First-principles data

According to r2SCAN+U, K<sub>2</sub>Li<sub>3</sub>Mn<sub>4</sub>O<sub>10</sub> in P1 has a maximum local magnetic moment of 3.31 μ_B, a magnetisation μ<sub>0M</sub> of 0.00 T and an energy by which FM order is favored over the best competing order of -1.6 meV per magnetic atom.
At the r2SCAN level, Zr<sub>6</sub>FeIn<sub>2</sub> in P-62m shows a maximum local magnetic moment of 1.61 μ_B, a magnetisation μ<sub>0M</sub> of 0.00 T, an absolute DOS spin polarization at E<sub>F</sub> of 0.0 % and an energy by which FM order is favored over the best competing order of -11 meV per magnetic atom.
According to r2SCAN, CaCo<sub>2</sub>B<sub>2</sub> in Pnma has a maximum local magnetic moment of 0.49 μ_B, a magnetisation μ<sub>0M</sub> of 0.00 T, an absolute DOS spin polarization at E<sub>F</sub> of 0.0 % and an energy by which FM order is favored over the best competing order of -7 meV per magnetic atom.
At the r2SCAN level, Ti<sub>4</sub>TaSi<sub>3</sub> in I4/mcm shows a maximum local magnetic moment of 0.17 μ_B, a magnetisation μ<sub>0M</sub> of 0.09 T, an absolute DOS spin polarization at E<sub>F</sub> of 6 % and an energy by which FM order is favored over the best competing order of 1 meV per magnetic atom.
According to r2SCAN, RbTiTe<sub>2</sub> in R3m (remark: the magnetic order is undecided) has a maximum local magnetic moment of 0.93 μ_B and a magnetisation μ<sub>0M</sub> of 0.00 T.
At the r2SCAN level, CuU<sub>2</sub>AsN<sub>2</sub> in P6<sub>3</sub>/mmc (remark: the magnetic order is undecided) shows a maximum local magnetic moment of 1.60 μ_B, a magnetisation μ<sub>0M</sub> of 0.47 T, an absolute DOS spin polarization at E<sub>F</sub> of 87 % and an energy by which FM order is favored over the best competing order of 3 meV per magnetic atom.
According to r2SCAN+U, SrMoF<sub>4</sub> in I4/mcm (remark: the magnetic order is undecided) has a maximum local magnetic moment of 2.26 μ_B, a magnetisation μ<sub>0M</sub> of 0.49 T and an energy by which FM order is favored over the best competing order of 0.0 meV per magnetic atom.
At the r2SCAN+rVV10 level, SrRh<sub>2</sub>Bi<sub>2</sub> in I4/mmm (remark: the magnetic order is undecided) shows a maximum local magnetic moment of 0.40 μ_B, a magnetisation μ<sub>0M</sub> of 0.09 T, an absolute DOS spin polarization at E<sub>F</sub> of 4 % and an energy by which FM order is favored over the best competing order of 0.0 meV per magnetic atom.
According to r2SCAN+U, beta-Fe2O(PO4) in I41/amd has a maximum local magnetic moment of 3.79 μ_B, a magnetisation μ<sub>0M</sub> of 0.00 T and an energy by which FM order is favored over the best competing order of -57.6 meV per magnetic atom. When Fe2O(PO4) (Pnma) is measured, the ordered moment is 4.22 μB (for Fe, the larger of two iron sites, at 12.1 K).
At the r2SCAN level, Fe2CoGe in F-43m shows a maximum local magnetic moment of 2.84 μ_B, a magnetisation μ<sub>0M</sub> of 1.49 T, an absolute DOS spin polarization at E<sub>F</sub> of 40 % and an energy by which FM order is favored over the best competing order of 99.7 meV per magnetic atom. In experiments on it, the saturation moment per atom is 1.25 μB (polycrystal, 5 K, SQUID magnetometry at 5 T).
At the r2SCAN+U level, BaCo<sub>4</sub>InO<sub>7</sub> in F-43m shows a maximum local magnetic moment of 2.47 μ_B, a magnetisation μ<sub>0M</sub> of 0.00 T, an absolute DOS spin polarization at E<sub>F</sub> of 0.0 % and an energy by which FM order is favored over the best competing order of -82 meV per magnetic atom.
According to PBE, iron(III) oxyfluoride in Pmn2<sub>1</sub> has a maximum local magnetic moment of 3.79 μ_B and a magnetisation μ<sub>0M</sub> of 1.66 T. In experiments on FeOF (P42/mnm), the ordered moment is 4.8 μB (for Fe, 4.2 K).